formula, symmetry, system, functional, remark, result, measured
RuAu3Al4, P4/mmm, on the lattice of RuPt3Al4, HSE06, -, DOS within ~0.2 eV of E_F 0.309 states/eV per atom, -
hexagonal Ba2In, P-62m, -, LDA (VWN), doubtful, DOS within ~0.2 eV of E_F 1.283 states/eV per atom, -
orthorhombic CaLaAlSn, Amm2, -, SG4, -, DOS within ~0.2 eV of E_F 0.611 states/eV per atom; mean Fermi speed 2.946 10⁵ m/s, -
tetragonal La2Ag3Al4Ge, P-4m2, -, r2SCAN, -, DOS within ~0.2 eV of E_F 0.381 states/eV per atom, -
rhombohedral BaCa2Zn2Ga2, R-3m, -, LDA+SOC, -, DOS within ~0.2 eV of E_F 0.491 states/eV per atom, -
orthorhombic FeCoPtNi, Pmmm, +1% (001) biaxial strain, LDA, -, DOS within ~0.2 eV of E_F 0.831 states/eV per atom; electron spin polarization in an energy window around E_F -37.62 %; max. atomic spin moment m_s 2.753 μB, -
monoclinic Hf2ZrTiSi4, Pm, -, BLYP, -, DOS within ~0.2 eV of E_F 0.274 states/eV per atom, -
rhombohedral Co3Sn2S2, R-3m, -1.5% (10-10) biaxial strain, r2SCAN, -, DOS within ~0.2 eV of E_F 0.280 states/eV per atom; electron spin polarization in an energy window around E_F 98.21 %; max. atomic spin moment m_s 0.478 μB, "unstrained Co3Sn2S2 (rhombohedral shandite, R-3m): ordered moment 0.3 μB (for Co, earlier transport measurements as cited)"